DFT results

With RPBE, we obtain for a 2D form of stannous oxide (SnO) an electron affinity of 1.9 eV.
With SevenNet-0 (machine-learned potential), we obtain for Ga₃AlO₆ (Cm) (strained +1.5% in shear between [100] and [010]) an elastic strain energy of 0.652 meV per atom and a shear stress of 1.320 GPa.
Calculations on TaMoN (P4/nmm) (uniaxial strain ∥ [100]: -1.6%) with PBE yield a c lattice constant of 7.873 Å, a calculated density of 12.96 g/cm³, a mean distance to the closest neighbouring atom of 2.195 Å, a shortest N–neighbor distance in the first coordination shell of 2.193 Å, a longest N bond length in the first coordination shell of 2.279 Å and an average transverse strain of 0.446 %. As measured, unstrained TaMoN (Z phase, filled θ-CuTi type, P4/nmm) has a = 3.081, c = 7.8 Å.
With PBEsol, we obtain for Cs₂Sn₂Cl₃Br₃ (P4mm) a cell volume per atom of 36 Å^3/atom.
With PBEsol, we obtain for VMnNi6 (Pmm2) (+4.5% shear strain between [010] and [100]) a magnetic moment per atom of 0.4 μ_B/atom.
Calculations on In3Al2As5 (R3m) (-1% biaxial strain in the (0001) plane) with r2SCAN yield a calculated band gap of 0.7 eV.
With PBEsol, we obtain for sodium manganese trifluoride (NaMnF₃) (Pm3̄m) an effective mass of electrons of 0.55 m_e.
Calculations on aluminum nitride (AlN) (+0.75% (0001) biaxial strain) with revPBE+D3(BJ) yield a calculated smallest direct gap of 4.207 eV. As measured, unstrained AlN (hexagonal, P63mc) has a band gap of 6.28 eV (0 K).
With PET-MAD-S 1.6 (machine-learned potential), we obtain for PtPdSi2 (Pmn21) (+2% uniaxial strain along [010]) a cell volume per atom of 15 Å^3/atom.
With PBEsol0, we obtain for potassium arsenide (K₃As) (P6₃/mmc) (at the lattice parameters of K₃P) a calculated smallest direct gap of 1.588 eV.
Calculations on delta-Al₃Ni₂ (P3̄m1) with PBE yield an a of 4.042 Å, a c lattice constant of 4.906 Å, a calculated density of 4.745 g/cm³ and a mean distance to the closest neighbouring atom of 2.445 Å. In the lab, it shows a = 4.04 Å (δ, hP5) and a density of 4.9 g/cm³.
With PBEsol, we obtain for LaLi₂AlO₄ (C2/m) (at a pressure of 10 GPa) a calculated band gap of 2.4 eV.
With LDA, we obtain for Gd₂RuMnO₆ (Fm3̄m) (at the lattice parameters of La₂RuMnO₆) a largest atomic spin magnetic moment of 6.767 μ_B.
Calculations on B2NP (R3m) (+2% biaxial strain in the (0001) plane) with LDA (remark: without LO-TO splitting) yield a top zone-centre optical mode of 995 cm⁻¹.
Calculations on K₂Ag₂SeTe (P4mm) (-1% (001) biaxial strain) with PBEsol yield an ε⊥ (normal to the (001) plane) of 0.981 %.
Calculations on Au₂PbCO (Amm2) with MACE-MPA-0 (machine-learned potential) (remark: doubtful: it relaxed to a cell whose proportions differ from the given one's by over 8%) yield a cell volume per atom of 19 Å^3/atom.
With HSE06, we obtain for beta-Cu2HgI4 (I-42m) (+2.4% uniaxial strain along [110], other dimensions held) a calculated band gap of 1.7 eV. In experiments on Cu2HgI4 (I-42m), the band gap is 1.96 eV (film, optical measurement).
Calculations on L12 Pt3Sn (Pm-3m) with PBE yield a calculated density of 17.46 g/cm³, a mean distance to the closest neighbouring atom of 2.871 Å, an a of 4.060 Å and an average distance from the Pt site to its 12 nearest neighbors of 2.871 Å. Measurements on it find a = 4 Å (L1_2).
With PET-OMat-S (machine-learned potential), we obtain for Sc3AlN4 (C2/m) a lowest q = 0 optical phonon frequency ν_opt (minus sign if imaginary) of 180.1 cm⁻¹.
Calculations on Li₂HfCoP₂ (P4̄m2) with PBE yield a heat of formation of -0.7 eV/atom.
Calculations on SrPbZrRuO6 (I-4) with PBEsol yield a magnetic moment per atom of 0.2 μ_B/atom.
Calculations on perovskite-type RbNbO3 (Amm2) (-1.2% uniaxial strain along [001]) with PBE0 yield a calculated smallest direct gap of 4.965 eV.
Calculations on AgAl (Pmmn) (+1.2% (010) biaxial strain) with EAM (force field) (remark: doubtful: it relaxed to a cell whose proportions differ from the given one's by over 8%) yield a lowest q = 0 optical phonon frequency ν_opt (minus sign if imaginary) of 87.88 cm⁻¹.
Calculations on tetragonal Ru₂Sn₃ with r2SCAN yield a density of states within about 0.4 eV of the Fermi energy of 0.093 states/eV per atom.
Calculations on GeSi₄ (R3m) (+1.5% (0001) biaxial strain) with PBEsol yield an a of 3.931 Å, a c lattice constant of 47.09 Å, a calculated density of 2.924 g/cm³, a mean distance to the closest neighbouring atom of 2.370 Å, a shortest Si–neighbor distance in the first coordination shell of 2.350 Å and a longest Si bond length in the first coordination shell of 2.405 Å.
With HSE06@PBE, we obtain for K2TaNbO6 (R3m) a calculated band gap of 3.9 eV. When KTa0.5Nb0.5O3 (alloy) is measured, the band gap is 3.6 eV.
With PBE, we obtain for SnAl₂ (Immm) (at a pressure of 3 GPa) a cell volume per atom of 20 Å^3/atom.
With PBEsol, we obtain for Sc₂GaAl₃N₆ (Cm) (+2% uniaxial deformation along [001], cell otherwise fixed) (remark: doubtful) a hole conductivity effective mass (directional harmonic mean) of 5.001 m_e.
With HSE06, we obtain for MnNiCl2I2 (Cm) a magnetic moment per atom of 1.2 μ_B/atom.
Calculations on WCo (Pm-3m) with r2SCAN yield a density of states within about 0.4 eV of the Fermi energy of 0.764 states/eV per atom, a highest Γ-point phonon frequency of the simulation cell of 221.8 cm⁻¹ and a largest atomic spin magnetic moment of 1.756 μ_B.
Calculations on carbon (C) (Fd3̄m) (-0.75% (111) biaxial strain) with PBEsol yield a cell volume per atom of 6 Å^3/atom. Experimentally, unstrained C (Fd-3m) has a volume of 5.67 Å³/atom (diffraction).
Calculations on WC-type niobium mononitride with PBE yield an elastic tensor component C33 of 762.2 GPa and an elastic tensor component C44 of 213.9 GPa.